Calculated properties

RhZn7 [Fm-3m] / MACE-MPA-0 (machine-learned potential) / volume 14 Å³/atom
Cl2F2KRu [P4/mmm] / MACE-MPA-0 (machine-learned potential) / volume 22 Å³/atom
Tl2SeCl4Br2 [I4/mmm] / r²SCAN / volume 29 Å³/atom
W2Zr3N5 [P-6m2] / GGA-PBEsol / volume 11 Å³/atom
Ge2NiSr [Cmcm], biaxial ε_∥ = -1.2%, (010) plane / r²SCAN / volume 19 Å³/atom
C28H26N4S4 [P-1], 1.5 GPa / rVV10 (remark: doubtful: the cell isn't fully relaxed) / volume 9 Å³/atom; vs measured: C28H26N4S4 (P-1) at ambient pressure: volume 10.55 Å³/atom (133 K, diffraction)
AsCo2Ni9 [P4/mmm], biaxial ε_∥ = -2.4%, (001) plane / CHGNet 0.3.0 (machine-learned potential) / volume 11 Å³/atom
CGaTi2 MAX phase, biaxial ε_∥ = -1.5%, (11-20) plane / r²SCAN / volume 13 Å³/atom